[SevenNet-0 (machine-learned potential)] α-PbO2-type germanium(IV) oxide: volume per atom = 9.5 Å³/atom [experimental value: GeO2 (P42/mnm): volume = 9.22 Å³/atom (diffraction)]
[MEAM (force field)] Mn2CoNi (space group P4/mmm) (remark: doubtful: it relaxed to a cell whose proportions differ from the given one's by over 8%): volume per atom = 11.5 Å³/atom